First-principles data

With PET-MAD-S 1.6 (machine-learned potential), we obtain for tetragonal ordered Ga$_{0.5}$Al$_{0.5}$P in #115 (uniaxial strain ∥ [001]: +0.75%) a volume of 20.5 Å³/atom.
With DFT (LDA), we obtain for tetragonal ordered W$_{0.5}$Mo$_{0.5}$O$_{3}$ in #99 (at 1.5 GPa) a volume of 13.5 Å³/atom.
Calculations on trigonal ordered Cd$_{0.5}$Hg$_{0.5}$Se$_{0.5}$Te$_{0.5}$ in #156 with PBE+D3(BJ) yield a volume of 32.2 Å³/atom.
With DFT-r2SCAN, we obtain for trigonal ordered In$_{0.5}$Al$_{0.5}$N in #156 (uniaxial strain ∥ [0001]: -0.75%) a volume of 12.9 Å³/atom.
With GFN1-xTB (tight binding), we obtain for orthorhombic W$_{3}$ZrSe$_{8}$ in #25 a volume of 20.0 Å³/atom.
With DFT-PBEsol, we obtain for trigonal NbWC in #156 (uniaxial strain ∥ [11$\bar{2}$0]: +0.5%) a volume of 13.0 Å³/atom.
Calculations on tetragonal ordered HgS$_{0.5}$Se$_{0.5}$ in #129 with SevenNet-l3i5 (machine-learned potential) yield a volume of 23.3 Å³/atom.
Calculations on rhombohedral ordered Na$_{0.75}$Li$_{0.25}$Cl$_{0.75}$I$_{0.25}$ in #160 (-1% (0001) biaxial strain) with DFT-PBEsol yield a volume of 22.8 Å³/atom.
Calculations on monoclinic WO$_{3}$ in #14 (-1% (001) biaxial strain) with DFT-PBEsol yield a volume of 13.5 Å³/atom. As measured, unstrained WO3 (P21/c) has a volume of 13.24 Å³/atom (diffraction).
Calculations on Ba2MnMoO6 in I4/mmm with MACE-MPA-0 (machine-learned potential) (remark: not the ground state) yield a volume of 14.5 Å³/atom. When Ba2MnMoO6 (Fm-3m) is measured, the volume is 13.69 Å³/atom (diffraction).
Calculations on monoclinic ordered In$_{0.875}$Al$_{0.125}$P$_{0.875}$As$_{0.125}$ in #6 (+1% (001) biaxial strain) with DFT-r2SCAN yield a volume of 25.7 Å³/atom.
Calculations on rhombohedral B$_{5}$NP$_{2}$As$_{2}$ in #160 with PET-OMAD-S (machine-learned potential) yield a volume of 11.3 Å³/atom.
Calculations on hexagonal BiTaTe$_{4}$ in #187 with PBE+D3(BJ) yield a volume of 28.3 Å³/atom.
Calculations on TaP in P-6m2 with DFT-PBE yield a volume of 15.9 Å³/atom.
Calculations on blue gold (AuIn$_{2}$) (+0.5% (001) biaxial strain) with PBEsol+D3(BJ) yield a volume of 22.5 Å³/atom. In experiments on unstrained AuIn2 (Fm-3m), the volume is 22.91 Å³/atom (diffraction).
With DFT-PBEsol, we obtain for hexagonal Cs$_{3}$AuS in #194 a volume of 48.8 Å³/atom.